- Al5Ni2RuCo2 [P4mm], -4.5% uniaxial strain along [001], other dimensions held: N12 density of states within about 0.2 eV of the Fermi energy 0.416 states/eV per atom, spin polarization around the Fermi energy 1.49 %, maximum local spin moment 0.246 Bohr magnetons, E(ε) − E(0) 26.98 meV per atom, σ_uniaxial (tensile > 0) -17.86 GPa
- Al3B4P5As2 [Imm2], -1.5% biaxial strain in the (010) plane: r²SCAN mean atomic volume 15.4 Å3/atom
- tungstic oxide (WO3) [Pbcn]: r²SCAN (remark: doubtful) harmonic mean of the directional hole effective masses 1.940 m0
- CdHg3S2Te2 [R3m], -2% uniaxial strain along [1-100]: PBEsol E(ε) − E(0) 1.300 meV per atom, σ_uniaxial (tensile > 0) -0.749 GPa
- CdI2-type magnesium iodide: LDA lowest Γ-point phonon frequency excluding acoustic modes (imaginary reported as negative) 68.50 cm-1
- C10H6O2 [P-1], at 0.5 GPa: r2SCAN+D3(BJ)-ATM calculated Eg 2.98 eV
- PuSb [Fm-3m], +2.25% biaxial strain in the (001) plane: LDA mean atomic volume 29.5 Å3/atom; vs lab value: unstrained PuSb (Fm-3m): volume = 30.39 Å³/atom (diffraction)
- Na2InGaTe4 [Amm2]: SevenNet-l3i5 (machine-learned potential) relative energy E_rel (reference: I-42m ordering) 3.740 meV per atom
- hexagonal close-packed nickel, -1.5% uniaxial strain along [0001]: PBEsol+SOC density of states within about 0.2 eV of the Fermi energy 2.015 states/eV per atom, maximum local spin moment 0.628 Bohr magnetons, largest orbital moment magnitude on any atom 0.048 Bohr magnetons; vs lab value: unstrained Ni (Fm-3m): ordered moment = 0.6 μB (for Ni, reduced to saturation at 0 K)
- AlScHgSe2Te2 [C2], on the lattice of HgAlGaSe2Te2: PBEsol harmonic mean of the directional hole effective masses 0.962 m0
- sulphur (S) [P21/c]: M05-2X calculated Eg 6.02 eV; vs lab value: S (Fddd): band gap = 2.6 eV (300 K)
- CrFe5Al4 [P4/mmm]: AM05 (remark: doubtful: it includes the strain energy of another functional's geometry) formation energy -0.30 eV/atom